With r2SCAN+SOC, we obtain for RuB in Immm a mean atomic volume of 10.3 Å³ per atom.
With rSCAN, we obtain for WTiSi$_{2}$ in Pmn2$_{1}$, no. 31 a mean atomic volume of 14.5 Å³ per atom.
Calculations on SOI$_{2}$ in P2$_{1}$/m, no. 11 with r2SCAN+D3(BJ)-ATM yield a mean atomic volume of 31.2 Å³ per atom.
Calculations on CdAu$_{3}$Y$_{4}$ in P4/mmm, no. 123 with AM05 yield a mean atomic volume of 23.1 Å³ per atom.
With HSE06, we obtain for ordered Sn$_{0.5}$Ge$_{0.5}$ in Cm, no. 8 a mean atomic volume of 28.9 Å³ per atom.
Calculations on Al$_{3}$Zr$_{5}$HfN$_{3}$ in Cm, no. 8 with HSEsol yield a mean atomic volume of 15.9 Å³ per atom.
With HSE03, we obtain for IrCo$_{5}$Sc$_{2}$B$_{4}$ in Cmmm, no. 65 a mean atomic volume of 10.5 Å³ per atom.
With r²SCAN, we obtain for Mo$_{2}$BaK$_{2}$O$_{8}$ in R-3m, no. 166 (-2% uniaxial deformation along [1-100]) a mean atomic volume of 17.0 Å³ per atom.
Calculations on W$_{4}$TiSc in F-43m, no. 216 with SCAN yield a mean atomic volume of 17.4 Å³ per atom.
With vdW-DF2, we obtain for Mo3WO12 in P1 (+3% biaxial strain in the (001) plane) a mean atomic volume of 14.5 Å³ per atom.
Calculations on ordered NaMg$_{0.5}$Zn$_{0.5}$Sb$_{0.5}$As$_{0.5}$ in Pmm2, no. 25 with AM05 yield a mean atomic volume of 24.1 Å³ per atom.
With r²SCAN, we obtain for IrTaO4 in I41md a mean atomic volume of 11.4 Å³ per atom.
Calculations on InGaS3 in Cmc21 (-1.5% biaxial strain in the (010) plane) with PET-OMat-S+D3(BJ) (machine-learned potential) yield a mean atomic volume of 21.8 Å³ per atom.
Calculations on wolframite-type indium vanadate in P2/c, no. 13 (-0.75% (100) biaxial strain) with GGA-PBEsol yield a mean atomic volume of 10.9 Å³ per atom. Experimentally, unstrained InVO4 (Cmcm) has a volume of 13.53 Å³/atom (diffraction).
With r²SCAN, we obtain for pyrite-type SnO2 in Pa-3 (+1% uniaxial strain along [111]) a mean atomic volume of 11.1 Å³ per atom. When unstrained SnO2 (P42/mnm) is measured, the volume is 11.92 Å³/atom (diffraction).
With PET-OMAD-S+D3(BJ) (machine-learned potential), we obtain for α-silver gallium oxide a mean atomic volume of 11.7 Å³ per atom. When AgGaO2 (Pna21) is measured, the volume is 13.59 Å³/atom (293 K, diffraction).
Calculations on TiS3 in Cmcm (-1.5% biaxial strain in the (010) plane) with rVV10 yield a mean atomic volume of 18.9 Å³ per atom. Experiment gives unstrained TiS3 (P21/m) a volume of 18.12 Å³/atom (293 K, diffraction).
Calculations on Cu$_{2}$GeSeTe$_{2}$ in Cmc2$_{1}$, no. 36 with r2SCAN+rVV10 yield a mean atomic volume of 24.6 Å³ per atom.
Calculations on AlPt$_{2}$Sc$_{3}$ in Immm, no. 71 with HSE06 yield a mean atomic volume of 19.0 Å³ per atom.
Calculations on MnFe$_{3}$Ta$_{2}$ in R-3m, no. 166 with HSE06 yield a mean atomic volume of 14.4 Å³ per atom.
With GGA-PBEsol, we obtain for SnInAg in P4$_{2}$/mmc, no. 131 a mean atomic volume of 24.1 Å³ per atom.
With N12, we obtain for TlTeS in P1 a mean atomic volume of 31.6 Å³ per atom.
With rMS-RPBEl, we obtain for Cu$_{2}$Lu in Fd-3m, no. 227 a mean atomic volume of 16.0 Å³ per atom.
With HSE06, we obtain for Al$_{7}$P$_{2}$As$_{4}$Sb in R3m, no. 160 a mean atomic volume of 23.1 Å³ per atom.